DFT results

AgScI4 (space group P2/m, no. 10)
functional: PET-OMat-S+D3(BJ) (machine-learned potential)
V/N: 33.8 Å^3/atom

ScGa2InN4 (space group P3m1, no. 156), +1% uniaxial strain along [0001]
functional: DFT (PBEsol)
V/N: 13.1 Å^3/atom

Sn3GeTe4 (space group R3m, no. 160), -1.2% biaxial strain in the (10-10) plane
functional: DFT (PBEsol)
V/N: 29.6 Å^3/atom

Cd4MgSe2Te3 (space group I-4m2, no. 119), -1.5% uniaxial strain along [110]
functional: DFT (PBEsol)
V/N: 31.1 Å^3/atom

ZrO2 (space group Pca2_1, no. 29), -1% biaxial strain in the (001) plane
functional: DFT (PBEsol)
V/N: 11.1 Å^3/atom
measured: unstrained ZrO2 (Pca21): volume = 11.28 Å³/atom (diffraction)

Pb2Si3C3Sn2 (space group R3m)
functional: DFT (LDA)
V/N: 17.7 Å^3/atom

WS2 (space group P6_3/mmc, no. 194), +2.4% uniaxial strain along [11-20]
functional: PBE+D3(BJ)
V/N: 17.7 Å^3/atom
measured: unstrained WS2 (P63/mmc): volume = 17.68 Å³/atom (diffraction)

Al2LuLaO6 (space group P-3m1, no. 164)
functional: MACE-MPA-0+D3(BJ) (machine-learned potential)
V/N: 12.2 Å^3/atom

B1 CsF, +1.5% biaxial strain in the (001) plane
functional: PET-MAD-S 1.6 (machine-learned potential)
V/N: 27.9 Å^3/atom
measured: unstrained CsF (Fm-3m): volume = 27.11 Å³/atom (diffraction)

Ta (space group Im-3m, no. 229)
functional: DFT (r2SCAN)
V/N: 18.1 Å^3/atom
measured: volume = 18.01 Å³/atom (diffraction)

Cu3Au-type Ni3Pt, at 2 GPa
functional: DFT (PBE)
V/N: 12.1 Å^3/atom

Cu3Zn2Ca (space group Cmmm, no. 65), -1.5% uniaxial strain along [100]
functional: PW91
V/N: 16.1 Å^3/atom

Ga2AsSb (space group R3m), +1.5% uniaxial strain along [0001]
functional: CHGNet 0.3.0 (machine-learned potential)
V/N: 26.7 Å^3/atom

TaVC2 (space group R-3m, no. 166)
functional: PET-OMAD-S (machine-learned potential)
V/N: 9.9 Å^3/atom

CoPdSi4 (space group P4/mmm, no. 123), +0.75% biaxial strain in the (001) plane
functional: PET-OMAD-S (machine-learned potential)
V/N: 14.0 Å^3/atom

Ga4P2SbAs (space group Cm, no. 8), +1.2% biaxial strain in the (001) plane
functional: DFT (PBEsol)
V/N: 23.0 Å^3/atom

L12 Pt3Mn (space group Pm-3m), spins alternating (111) planes
functional: DFT (PBE)
V/N: 15.2 Å^3/atom
measured: Pt3Mn (Pm-3m): volume = 14.80 Å³/atom (diffraction)

α-As
functional: optB86b-vdW
V/N: 21.9 Å^3/atom
measured: volume = 21.33 Å³/atom (78 K, diffraction)

Mn3Co6Ga2Si (space group I4/mmm), -1% biaxial strain in the (001) plane
functional: DFT (PBEsol)
V/N: 10.9 Å^3/atom

Ga6Al2PAs7 (space group P3m1)
functional: DFT (PBEsol)
V/N: 22.4 Å^3/atom

SnAl2PbO6 (space group I-42m, no. 121), at 10 GPa
functional: DFT (PBE)
V/N: 10.3 Å^3/atom

CrAgSeTe (space group R3m, no. 160), -1.5% biaxial strain in the (0001) plane
functional: SevenNet-0 (machine-learned potential)
V/N: 23.2 Å^3/atom

RuO2 (space group I4_1/amd, no. 141)
functional: MACE-MPA-0 (machine-learned potential)
V/N: 12.5 Å^3/atom
measured: RuO2 (P42/mnm): volume = 10.45 Å³/atom (diffraction)

Ba3ZrNbSnO9 (space group Amm2)
functional: DFT (PBE)
V/N: 14.6 Å^3/atom